HSE12s predicts that a (110) film of Tl5BiTe4 (about 9 Å thick (on the ordered crystal's own axes)) has a calculated bandgap energy of 1.15 eV. HSEsol+SOC gives the (100) surface plane of YTaGe [P4/nmm, no. 129] (d_slab = 10.0 Å) a calculated bandgap energy of 0.00 eV. DFT (r2SCAN) predicts that Sr₂AuIn₃ [Cm, no. 8] has a calculated bandgap energy of 0.00 eV. hybrid DFT (HSE06) gives Fe5Co3PtNi [P4mm] a calculated bandgap energy of 0.00 eV. rMS-RPBEl gives Pd4SeS7 [P3m1] a calculated bandgap energy of 0.00 eV. HSE12 predicts that LaIr₂Al₃ [Cmcm, no. 63] has a calculated bandgap energy of 0.00 eV. r2SCAN+SOC gives Ta₈Pd [I4/mmm, no. 139] a calculated bandgap energy of 0.00 eV. hybrid DFT (HSE06) gives Ce₂Si₇ [Cmmm, no. 65] a calculated bandgap energy of 0.00 eV. hybrid DFT (HSE06) predicts that Hf₂CoSi₂ [C2/m, no. 12] has a calculated bandgap energy of 0.00 eV. DFT (PBEsol) gives the (010) surface plane of V₂IrTe₆ [C2/m, no. 12] (d_slab = 7.9 Å) a calculated bandgap energy of 0.00 eV. HISS predicts that the (100) surface plane of RbK₂NbO₄ [I-42m, no. 121] (d_slab = 11.8 Å) has a calculated bandgap energy of 5.15 eV. DFT (r2SCAN) predicts that MoRuNiSi₃ [R3m, no. 160] has a calculated bandgap energy of 0.28 eV. hybrid DFT (HSE06) gives Ca₈Ga₂Si [C2/m, no. 12] a calculated bandgap energy of 0.00 eV. WC gives the (100) surface of TiV2Mn [Immm] (8.8 Å film) a calculated bandgap energy of 0.00 eV. As measured, bulk RuGe0.5Si0.5 (alloy, P213) has a band gap of 0.2 eV (electrical transport). hybrid DFT (HSE06) gives the (001) surface plane of ordered RuGe₀.₅Si₀.₅ [P2₁, no. 4] (d_slab = 4.8 Å) a calculated bandgap energy of 0.00 eV. DFT (PBEsol) gives the (110) surface plane of V₂Mo [I4/mmm, no. 139] (d_slab = 12.8 Å) a calculated bandgap energy of 0.00 eV.